Within PET-MAD-S 1.6 (machine-learned potential), GeRh4TiZn2 (P4/mmm) is found to have a bulk modulus of 181 GPa.

Within PET-OMat-S (machine-learned potential), CePt (Pm-3m) is found to have a bulk modulus of 86 GPa.

InSb (P63/mmc) was studied in r2SCAN, where its bulk modulus equals 53 GPa. In experiments on InSb (phase not stated), the bulk modulus is 47.9 GPa (77.6 K, from single-crystal elastic constants).

GdTlSe2 (R-3m) was studied in r2SCAN, where its bulk modulus equals 42 GPa.

Within MACE-MPA-0 (machine-learned potential), SeTe5Y4 (C2/m) (fixed Y4STe5 cell) is found to have a bulk modulus of 33 GPa.

Hf2N3W2 (Imm2) was studied in MACE-MPA-0 (machine-learned potential), where its bulk modulus equals 261 GPa.

RbBaCl3 (P4/mbm) was studied in PET-OMAD-S (machine-learned potential), where its bulk modulus equals 19 GPa.

lithium niobate-type MgO3Ti was studied in rigid-ion Morse (force field), where its bulk modulus equals 195 GPa. In experiments on MgO3Ti (R-3), the bulk modulus is 161 GPa (single crystal, high-pressure single-crystal X-ray diffraction).